- Mg<sub>6</sub>SnSiNF [F-43m]: DFT-r2SCAN atomic volume 16 Å3/atom
- mercury indium gallium telluride (HgInGa<sub>4</sub>Te<sub>8</sub>) [P-42m]: PET-MAD-S 1.6 (machine-learned potential) atomic volume 33 Å3/atom
- beta-NiMn, (001)-plane biaxial strain: -0.5%: DFT-r2SCAN atomic volume 12 Å3/atom; vs measured: unstrained NiMn (Pm-3m): volume 13.23 Å³/atom (diffraction)
- Ti<sub>4</sub>AlC<sub>2</sub>Se [P-6m2]: GAM atomic volume 13 Å3/atom
- intermetallic FeRu<sub>2</sub>Co<sub>2</sub>Pt<sub>4</sub> [Cm]: PET-OMat-S (machine-learned potential) atomic volume 14 Å3/atom
- Mg<sub>4</sub>PbP<sub>2</sub>Bi<sub>2</sub> [P4/mmm]: PET-OMat-S (machine-learned potential) atomic volume 29 Å3/atom
- KLiZn3O4 [Cm], +1% biaxial strain in the (001) plane: PET-MAD-S 1.6 (machine-learned potential) atomic volume 12 Å3/atom
- RuO4 [C2/c], -1.5% uniaxial strain along [100]: MACE-MPA-0+D3(BJ) (machine-learned potential) atomic volume 15 Å3/atom
- Sr2IrNi [R3m]: DFT-PBEsol atomic volume 30 Å3/atom
- intermetallic Fe<sub>3</sub>Co [Immm], (010)-plane biaxial strain: +3%: DFT-r2SCAN atomic volume 12 Å3/atom
- Sr6TeS4Se [C2/m], at 1.5 GPa: DFT-r2SCAN atomic volume 29 Å3/atom
- Ga<sub>2</sub>TaSbO<sub>8</sub> [Cmmm], under an applied pressure of 3 GPa: MACE-MPA-0 (machine-learned potential) atomic volume 11 Å3/atom
- Li<sub>5</sub>NBr<sub>2</sub> [Immm], (001)-plane biaxial strain: +3%: MACE-MPA-0 (machine-learned potential) atomic volume 18 Å3/atom
- PtPdZnGa [P4mm]: DFT (LDA) atomic volume 14 Å3/atom
- Hg3STe2 [P3m1]: PET-OMAD-S (machine-learned potential) atomic volume 31 Å3/atom
- intermetallic Pd<sub>2</sub>AuCuSn<sub>4</sub> [P-3m1]: AM05 atomic volume 20 Å3/atom